Calculated properties

LDA gives V₇Ir [#229] a V/N of 12.7 Å3/atom.
PBEsol gives Pb₂Si₅C₄Ge₃ [#160] (at 1 gigapascals) a V/N of 16.4 Å3/atom.
HSE06 gives LaPd₅Al₄ [#123] a V/N of 15.9 Å3/atom.
r²SCAN+D3(BJ) predicts that C₈H₆O₄ [#2] (at 1 gigapascals) has a V/N of 8.7 Å3/atom. Experiment gives C8H6O4 (P-1) at ambient pressure a volume of 9.85 Å³/atom (298 K, diffraction).
PET-OMAD-S (machine-learned potential) gives HfZrB [#12] a V/N of 16.3 Å3/atom.
PBEsol predicts that Cu2MnGa [Fm-3m] (spins parallel) has a V/N of 12.5 Å3/atom.
r2SCAN gives TiNb₂Mo [#71] a V/N of 17.1 Å3/atom.
MACE-MPA-0 (machine-learned potential) gives IrPtGe₂Si₂ [#166] ((0001) biaxial strain, ε = +1.2%) a V/N of 17.1 Å3/atom.
SevenNet-0 (machine-learned potential) gives TiTaCoSi2 [I-4m2] a V/N of 15.0 Å3/atom.
HSE06+D3(BJ) predicts that C₉H₃I₂NO₂S [#15] has a V/N of 14.8 Å3/atom.
r2SCAN gives InZrCu₄ [#216] a V/N of 14.6 Å3/atom.
r2SCAN predicts that MgTl₂HfTe₄ [#132] has a V/N of 32.9 Å3/atom.
PBEsol gives TlVBr₆ [#216] a V/N of 31.1 Å3/atom.
HSE06 gives CsZn₂I₅ [#5] a V/N of 45.2 Å3/atom.
r2SCAN gives KLiSn₄Cl₁₀ [#97] (at 3 gigapascals) a V/N of 23.8 Å3/atom.
PBEsol gives Ba₂Pd₃P₃ [#71] a V/N of 20.0 Å3/atom.